Simulation summary

TlAsI4 (Cmmm) by PBEsol (remark: without LO-TO splitting) → highest-frequency Γ mode without LO–TO splitting 178 cm⁻¹
LiSbOTe (No. 160) by SevenNet-l3i5 (machine-learned potential) (remark: without LO-TO splitting) → highest-frequency Γ mode without LO–TO splitting 308 cm⁻¹
ordered Si0.5Ge0.5 (No. 164), +2.4% biaxial strain in the (11-20) plane, other dimensions held by GFN1-xTB (tight binding) (remark: without LO-TO splitting) → highest-frequency Γ mode without LO–TO splitting 401 cm⁻¹ [measured: Si0.5Ge0.5 (diamond-type random alloy, Fd-3m): highest zone-centre phonon = 490 cm⁻¹ (film, 300 K, Raman scattering)]
NaLaVO4 (No. 107) by PET-OMat-S (machine-learned potential) (remark: without LO-TO splitting) → highest-frequency Γ mode without LO–TO splitting 685 cm⁻¹
layered LiCoO2 (No. 166), +2% biaxial strain in the (0001) plane by PBE (remark: without LO-TO splitting) → highest-frequency Γ mode without LO–TO splitting 553 cm⁻¹ [measured: unstrained LiCoO2 (rhombohedral layered, R-3m): highest zone-centre phonon = 595 cm⁻¹ (Raman spectroscopy)]
KLaSn2O6 (No. 123) by SevenNet-l3i5 (machine-learned potential) (remark: without LO-TO splitting) → highest-frequency Γ mode without LO–TO splitting 686 cm⁻¹
ordered Ga0.5Al0.5Sb (No. 160) by PBE+D3(BJ) (remark: without LO-TO splitting) → highest-frequency Γ mode without LO–TO splitting 323 cm⁻¹
TiN (No. 225), on the lattice of ZrN by PBEsol (remark: without LO-TO splitting) → highest-frequency Γ mode without LO–TO splitting 267 cm⁻¹